DFT results

According to DFT-LDA, Sn3Se4Te2 [P-3m1] (remark: doubtful: it relaxed to a cell whose proportions differ from the given one's by over 8%) has a volume per atom of 26 A^3/atom.
According to r2SCAN+D3(BJ)-ATM, Cd1 Hg2 Mg1 S4 [Pm] has a volume per atom of 25 A^3/atom.
At the SevenNet-0+D3(BJ) (machine-learned potential) level, O1 S1 Sb2 Se1 [C2/m] shows a volume per atom of 22 A^3/atom.
At the GGA-PBEsol level, As3 Cs2 Mg4 Na2 Sb1 [I4mm] (biaxial ε_∥ = -2.4%, (001) plane) shows a volume per atom of 29 A^3/atom.
At the HSE06 hybrid DFT level, Pt3Al [I4/mcm] shows a volume per atom of 15 A^3/atom.
At the GGA-PBEsol level, CsMg4P3 [P4/mmm] shows a volume per atom of 25 A^3/atom.
At the SevenNet-l3i5 (machine-learned potential) level, Ca4 Se1 Te3 [Cmmm] (+1.5% [010] uniaxial strain) shows a volume per atom of 31 A^3/atom.
At the PET-OMAD-S (machine-learned potential) level, Au1 Cd1 Cu1 Ge1 Te4 [I-4] shows a volume per atom of 30 A^3/atom.
At the r2SCAN meta-GGA level, Fe1 Si2 [I4/mcm] (remark: not the ground state) shows a volume per atom of 12 A^3/atom. Measurements on Fe1 Si2 (P4/mmm) find a volume of 12.88 Å³/atom (diffraction).
According to GGA-PBEsol, Mg2PdO4 [Cmmm] has a volume per atom of 11 A^3/atom.
According to r2SCAN meta-GGA, Mo1 Pt1 [Pmma] has a volume per atom of 15 A^3/atom.
According to PBEsol+D3, chalcopyrite CuAlTe2 (biaxial ε_∥ = -2.4%, (001) plane) has a volume per atom of 26 A^3/atom.
At the PET-OMat-S (machine-learned potential) level, Ag2 La2 P1 Sb1 [P-6m2] shows a volume per atom of 25 A^3/atom.
According to Hartree-Fock+SOC, Ca2GaSbO6 [C2/m] has a volume per atom of 11 A^3/atom.
At the HSE06 hybrid DFT level, LuScIn4S8 [C2/m] shows a volume per atom of 24 A^3/atom.
According to MACE-MPA-0 (machine-learned potential), Ag4 Ba1 Ca1 Si4 [Cmmm] has a volume per atom of 21 A^3/atom.